rev-vdW-DF2 predicts that orthorhombic Sb₂Se₃ in Pnma, #62 has an average volume per atom of 27.4 Å³ per atom. Experiment gives it a volume of 26.92 Å³/atom (diffraction).

r2SCAN+SOC predicts that InCuSc in P6₃/mmc, #194 (remark: doubtful: it includes the strain energy of another functional's geometry) has an E_f of -0.40 eV per atom.

optPBE-vdW predicts that NiPd₂CoFe₄ in P4/mmm, #123 has a D(E) averaged from about 0.4 eV below to about 0.4 eV above EF of 0.972 states/eV per atom, a spin polarization around the Fermi energy of -41.74 % and a largest atomic spin magnetic moment of 2.678 μB.

DFT (PBEsol) predicts that the (11-20) surface of Hf2N2Se in P63/mmc (7.2 Å film) has a calculated direct gap Eg,dir of 1.514 eV.

HSE06 hybrid DFT predicts that ordered CaNi₂Al₀.₅Ga₁.₅ in C222, #21 (remark: doubtful: it includes the strain energy of another functional's geometry) has an E_f of -0.38 eV per atom.

PET-OMat-S (machine-learned potential) gives the (11-20) face of Sc₂PBi in P6₃/mmc, #194 (5.7 Å thick) a surface formation energy of 1.09 J/m².

HSE06 hybrid DFT predicts that a neutral vacancy on the Ga sublattice in GaRhY in Pnma, #62 (supercell size: 24 atoms, reference: pure elements) (remark: doubtful: it includes the strain energy of another functional's geometry) has a formation energy of 2.48 eV.

DFT (PBEsol) gives the (100) face of Nb₂CN in Imm2, #44 (8.9 Å thick) a surface formation energy of 3.02 J/m².

WC predicts that Mg2CdY3Au2Ag in Amm2 (remark: doubtful: it includes the strain energy of another functional's geometry) has a formation energy referenced to the P-62m phases of Mg₃Y₃Au₂Ag and Cd₃Y₃Au₂Ag of -10.21 meV per atom.

HSE06 hybrid DFT gives neutral Ir on the Ta site in Ir₆WTa in P4/mmm, #123 (supercell size: 32 atoms) a D(E) averaged from about 0.4 eV below to about 0.4 eV above EF of 0.373 states/eV per atom.

PET-MAD-S 1.6 (machine-learned potential) gives PbRa₂TeO₆ in Fm-3m, #225 a bulk modulus B0 of 107 GPa.

r2SCAN meta-GGA gives neutral Cu on the W site in W₂CuCaO₈ in P-1, #2 (supercell size: 36 atoms) a calculated largest energy gap near the Fermi level of 1.755 eV and a calculated electronic gap between occupied and empty levels of 0.616 eV.